Simulation summary

3R-S2W (R3m, #160), [0001] axis strained uniaxially by +1% by r2SCAN+D3(BJ) -> hole eff. mass (directional harmonic avg.) 0.667 m_0, ΔE vs. the undeformed cell 0.261 meV atom⁻¹, applied uniaxial stress (σ > 0 for tension) 0.447 GPa; vs measured: S2W (single layer, P63/mmc): hole mass = 0.4 m_e (monolayer, film, 110 K, ARPES)
Al4N3P (Pm, #6) by optB88-vdW -> hole eff. mass (directional harmonic avg.) 0.415 m_0
H3ILi4O3 (P21/m, #11) by DFT (PBE) (remark: doubtful) -> hole eff. mass (directional harmonic avg.) 1.972 m_0
t-HfO2 by PBEsol+SOC (remark: doubtful) -> hole eff. mass (directional harmonic avg.) 1.220 m_0
AsBCa3O3 (P63/mmc, #194) by DFT (PBE) -> hole eff. mass (directional harmonic avg.) 0.728 m_0, Hill-averaged shear modulus GH 42.51 GPa, polycrystalline Young's modulus (Hill) 104.2 GPa, elastic tensor component C11 147.8 GPa, elastic tensor component C12 41.72 GPa
La2WO6 (I-42m) by PBEsol+U (remark: doubtful) -> hole eff. mass (directional harmonic avg.) 2.232 m_0
O6PbSr2Ti (P4mm, #99), +1% strain along [100], no Poisson relaxation by DFT (PBE) -> hole eff. mass (directional harmonic avg.) 1.561 m_0
Ga3In3O12W (R3, #146) by DFT-LDA -> hole eff. mass (directional harmonic avg.) 4.535 m_0